Task: estimate the rVV10 result for NbZrS2Te2 (space group P-6m2).
Answer: average volume per atom 24 Å^3/atom

Task: estimate the SCAN result for InN3ScY (space group #107) ((100) in-plane biaxial strain of -1%).
Answer: average volume per atom 13 Å^3/atom

Task: estimate the PET-MAD-S 1.6 (machine-learned potential) result for hexagonal SZn ((0001) in-plane biaxial strain of -1%).
Answer: average volume per atom 19 Å^3/atom
Measurements on unstrained SZn (P63mc) find a volume of 19.81 Å³/atom (diffraction).

Q: What does r2SCAN give for δ′-NTi2 ((001) in-plane biaxial strain of -3%)?
A: The average volume per atom is 12 Å^3/atom.
Experimentally, unstrained NTi2 (I41/amd) has a volume of 12.58 Å³/atom (diffraction).

Q: What does PBE+U give for BaF11LiV2 (space group #87)?
A: The average volume per atom is 12 Å^3/atom.

Q: What does PBEsol give for BaSr2Ti3O9 (space group P4/mmm) (+1.6% biaxial strain in the (001) plane)?
A: The average volume per atom is 12 Å^3/atom.

Q: What does PBEsol give for rock-salt PbTe (space group Fm-3m) (at 2 GPa)?
A: The average volume per atom is 32 Å^3/atom.
When PbTe (Fm-3m) at ambient pressure is measured, the volume is 33.36 Å³/atom (120 K, diffraction).

Q: What does PET-OMAD-S (machine-learned potential) give for ordered In0.5Ga0.5As0.5Sb0.5 (space group #160)?
A: The average volume per atom is 28 Å^3/atom.

Q: What does MACE-MPA-0 (machine-learned potential) give for ordered MgGe0.5Si0.5O3 (space group #146) (ordered, space group R3, 12% unlike pairs)?
A: The average volume per atom is 10 Å^3/atom.

Task: estimate the GFN1-xTB (tight binding) result for Nb2S5 (space group #139).
Answer: average volume per atom 33 Å^3/atom

Task: estimate the WC result for AgO4Re (space group #88) ((100) in-plane biaxial strain of +3.6%).
Answer: average volume per atom 14 Å^3/atom
Experiment gives unstrained AgO4Re (I41/a) a volume of 14.18 Å³/atom (297 K, diffraction).

Q: What does PET-OMAD-S (machine-learned potential) give for AuSbTeSe (space group R3m)?
A: The average volume per atom is 24 Å^3/atom.

Q: What does PBEsol give for Al2AsGaN2 (space group #8)?
A: The average volume per atom is 14 Å^3/atom.

Q: What does SevenNet-l3i5 (machine-learned potential) give for Cu4Pt (space group #166) ((0001) in-plane biaxial strain of +1%)?
A: The average volume per atom is 13 Å^3/atom.

Task: estimate the PBE+D3(BJ) result for Bi2O3 (space group #164).
Answer: average volume per atom 16 Å^3/atom
As measured, Bi2O3 (P-421c) has a volume of 16.91 Å³/atom (diffraction).

Task: estimate the PET-OMAD-S (machine-learned potential) result for Cu3In (space group P-3m1).
Answer: average volume per atom 14 Å^3/atom